MnI3O9 in P21 by r²SCAN → total magnetic moment per atom 0.31 μ_B/atom
CdCu₃S₄ in Amm2, No. 38 by PBEsol → volume per atom 19.3 Å^3/atom
Pb₄HgSe₅ in I4/mmm, No. 139 by PET-OMat-S (machine-learned potential) → bulk elastic modulus 45 GPa
TiSi₂O₆ in C2, No. 5, +0.75% biaxial strain in the (001) plane by PBE → volume per atom 15.6 Å^3/atom
zinc-blende GaN in F-43m by PBE (remark: without LO-TO splitting) → maximum zone-center phonon frequency (no LO-TO splitting) 513 cm⁻¹ [measured: highest zone-centre phonon 552 cm⁻¹]
AlB3N4 in Pmm2 by HSE06@PBE → computed smallest valence-to-conduction band gap at the same k-point 4.662 eV
WRuSi in F4̄3m, No. 216 by PBE → volume per atom 16.5 Å^3/atom
GeSb₂Se₄, atomically thin sheet, +1% uniaxial strain in its plane, at right angles to a shortest lattice vector by LDA (remark: doubtful) → ionization potential 4.92 eV
KBiZr₂O₆ in P4/mmm, No. 123 by HSE06@PBE → computed band gap E_g 3.55 eV
CdSnMgO3 in Pmm2, at 12 GPa by r²SCAN → D_calc 6.893 g/cm³, mean distance to the closest neighbouring atom 2.086 Å, minimum first-shell coordination distance d_min of Mg 1.903 Å, maximum first-shell Mg–neighbour separation r_max 2.228 Å, volumetric change -29.58 %
AlW₂ in Fmmm, No. 69 by PBEsol → D_calc 14.24 g/cm³, mean distance to the closest neighbouring atom 2.679 Å, lattice parameter along the a axis 3.151 Å, cell length b 4.477 Å, unit-cell parameter c 13.05 Å, mean distance d_avg of the 8 nearest atoms from the Al site 2.708 Å
W₂MoS₄Se₂ in P3m1, No. 156, -1% uniaxial strain along [0001] by PBE+D3(BJ) → computed band gap E_g 0.66 eV